First-principles data

When SrP2PtO6 (R-3m, No. 166) is calculated with r²SCAN, the computed lowest direct bandgap is 1.530 eV.
We ran LDA on NiPd3Te6 (Cm, No. 8) (on the lattice of Pd3PtTe6) and found that its density of electronic states g(E) within roughly 0.2 eV on either side of the Fermi level is 0.452 states/eV per atom.
When WAu3 (Pmmn, No. 59) (+1.5% uniaxial strain along [010]) is calculated with BLYP, the average volume per atom is 18.3 Å^3/atom.
We ran rVV10 on C8H6N2O2S4 (P-1, No. 2) and found that its hole effective mass mh* harmonically averaged over directions is 0.743 m₀.
When Cr5Mo4Fe (P4/mmm, No. 123) is calculated with SevenNet-l3i5 (machine-learned potential) (remark: without LO-TO splitting), the top zone-centre optical mode is 274 1/cm.
We ran BEEF-vdW on Al6NP4As (P3m1, No. 156) and found that its computed lowest direct bandgap is 0.331 eV.
When MoWCoNi2Si4 (C2) (at 16 GPa) is calculated with HSE06, the density of electronic states g(E) within roughly 0.4 eV on either side of the Fermi level is 0.272 states/eV per atom.
When cubic CsPbCl3 (Pm-3m) (-2% biaxial strain in the (001) plane) is calculated with PBEsol, the lowest zone-center optical phonon frequency (negative if imaginary) is -27.14 1/cm.
We ran rev-vdW-DF2 on GeSb2S4 (R3m, No. 160) and found that its E_f is -0.33 eV per atom.
When LaSc3S6 (Imm2) is calculated with PBEsol, the hole effective mass mh* harmonically averaged over directions is 0.542 m₀.
When C10H8N6 (P21, No. 4) (at 0.5 GPa) is calculated with LDA, the average volume per atom is 9.3 Å^3/atom. In experiments on C10H8N6 (P21) at ambient pressure, the volume is 10.59 Å³/atom (172 K, diffraction).
When Ta2P (Pnma, No. 62) is calculated with OFR2, the density of electronic states g(E) within roughly 0.4 eV on either side of the Fermi level is 0.550 states/eV per atom.
When NaBaVF6 (P312) (+0.5% biaxial strain in the (0001) plane) is calculated with PBEsol, the highest spin moment of any atom is 1.798 Bohr magnetons, the energy relative to the unstrained structure is 0.047 meV/atom and the average in-plane stress (σxx + σyy)/2 (tensile > 0) is 0.305 GPa.
When Sr5O4Se (C2/m, No. 12) is calculated with MACE-MPA-0 (machine-learned potential), the Hill-averaged shear modulus GH is 29.56 GPa, the aggregate Young's modulus Y (VRH) is 73.30 GPa, the Poisson's ratio (Voigt–Reuss–Hill average) is 0.240, the aggregate compressional wave velocity VP is 4.330 km s⁻¹, the polycrystalline shear wave velocity is 2.533 km s⁻¹ and the elastic Debye temperature θD is 303.4 K.
We ran GW (G₀W₀@PBE) on MgZnO2 (P3m1, No. 156) (+3% uniaxial strain along [11-20]) and found that its computed lowest direct bandgap is 3.428 eV. Measurements on MgZnO2 (alloy, P63mc) find a band gap of 4.5 eV (film).
When Cd7STe6 (I-4m2, No. 119) (on the lattice of Hg7STe6) is calculated with mBEEF, the computed lowest direct bandgap is 1.078 eV.
When Ni6InGaN (P4/nmm) is calculated with PET-OMat-S (machine-learned potential), the average volume per atom is 11.5 Å^3/atom.
We ran LDA on Hf6AlGaN (F-43m, No. 216) and found that its density of electronic states g(E) within roughly 0.2 eV on either side of the Fermi level is 0.889 states/eV per atom.
When HfBi (P213, No. 198) is calculated with vdW-DF-cx (remark: doubtful: it includes the strain energy of another functional's geometry), the E_f is -0.25 eV per atom.
We ran PET-MAD-S 1.6 (machine-learned potential) on PtPd7 (Cmmm, No. 65) (+3% uniaxial strain along [001]) and found that its average volume per atom is 15.0 Å^3/atom.
We ran r²SCAN on TiNb2Mo3 (Cmmm) (+0.75% biaxial strain in the (010) plane) and found that its average volume per atom is 16.4 Å^3/atom.
When PdS2I6 (P-1, No. 2) is calculated with N12 (remark: doubtful: it includes the strain energy of another functional's geometry), the E_f is 0.02 eV per atom.
When RuZr2N (Immm, No. 71) is calculated with WC, the density of electronic states g(E) within roughly 0.2 eV on either side of the Fermi level is 0.970 states/eV per atom and the Fermi-surface average of vF is 2.527 10⁵ m/s.
We ran vdW-DF-cx on C12H36Cl12O6S6Tc3 (P-1, No. 2) (remark: doubtful) and found that its hole effective mass mh* harmonically averaged over directions is 7.135 m₀.